r²SCAN+rVV10 run on rock-salt SrSe (Fm-3m) finished: volume = 30 Å³ per atom [measured: volume 30.23 Å³/atom (diffraction)]